Calculated properties

PdAg2S2 (Cmc2_1)
functional: HSE06
remark: doubtful: it relaxed to a cell whose proportions differ from the given one's by over 8%
calculated E_g^dir: 1.415 eV
hole eff. mass (directional harmonic avg.): 0.837 m_0

Rb2HfBr6 (Fm-3m), on the lattice of Rb2HfCl6
functional: DD-r2SCANH
calculated E_g^dir: 5.272 eV

ordered Ge0.125Si0.875 (Pmm2), +3% uniaxial strain along [001]
functional: GLLB-SC
calculated E_g^dir: 1.131 eV

In2ScRbI6 (R3)
functional: r²SCAN
calculated E_g^dir: 1.938 eV

Bi3AsSe3Te3 (R3m)
functional: HSE06+D3(BJ)
calculated E_g^dir: 0.810 eV

PbK2Se2O8 (R-3m), -2.4% biaxial strain in the (11-20) plane
functional: HSE06
calculated E_g^dir: 5.683 eV

InAl3P4 (P3m1), +4.5% shear strain between [0001] and [1-100]
functional: PBEsol
calculated E_g^dir: 1.610 eV

Al2InN3 (I-4m2), at 10 GPa
functional: EV93
calculated E_g^dir: 2.216 eV

Na2HfCl2Br4 (C2/m), on the lattice of In2HfCl2Br4
functional: MVS
calculated E_g^dir: 4.032 eV

ordered Mg0.5Cd0.5Se (P-4m2), +1.5% biaxial strain in the (100) plane
functional: PBEsol
calculated E_g^dir: 1.187 eV

ordered YClI1.5Br0.5 (P1), on the lattice of Sc2Cl2I3Br
functional: LDA
calculated E_g^dir: 2.186 eV

MgHg2Zn2S5 (I-4m2)
functional: HSE06
calculated E_g^dir: 1.694 eV

thortveitite-type In2Ge2O7 (C2/m), +1.5% biaxial strain in the (001) plane, other dimensions held
functional: PBEsol
calculated E_g^dir: 1.734 eV
observed: unstrained In2Ge2O7 (C2/m): band gap = 4.43 eV

NbCsCl6 (R-3), at 6 GPa
functional: PBEsol
calculated E_g^dir: 2.134 eV

AlCu2BS4 (I-4), -0.8% biaxial strain in the (001) plane
functional: HSE06
calculated E_g^dir: 3.074 eV
E_strain: 0.797 meV per atom
⟨σ_∥⟩ (tension positive): -0.989 GPa

Ca3SiO (Imma), on the lattice of Sr3SiO
functional: N12-SX
calculated E_g^dir: 0.835 eV
observed: unstrained Ca3SiO (Imma): band gap = 0.87 eV (powder, diffuse reflectance)

BeO (F-43m), +3% biaxial strain in the (001) plane, other dimensions held
functional: WC
calculated E_g^dir: 6.585 eV
observed: unstrained BeO (wurtzite, P63mc): band gap = 10.6 eV

AuCs2As (Cmcm)
functional: r²SCAN
calculated E_g^dir: 1.248 eV

ordered In0.8Al0.2As0.6Sb0.4 (Imm2)
functional: HISS
calculated E_g^dir: 0.826 eV
hole eff. mass (directional harmonic avg.): 0.127 m_0

CdLaAsO (P4/nmm)
functional: r2SCAN+rVV10
calculated E_g^dir: 1.605 eV

OsVLiSi (F-43m)
functional: PBEsol
remark: doubtful: the gap is so narrow that the bands may be crossed or inverted
calculated E_g^dir: 0.894 eV

Al3GaBAs5 (R3m)
functional: HSE06
calculated E_g^dir: 0.837 eV

In2Sc2YN5 (Imm2)
functional: r2SCAN+SOC
calculated E_g^dir: 1.702 eV

ordered Hg0.25Zn0.75S (Amm2)
functional: r²SCAN
calculated E_g^dir: 1.503 eV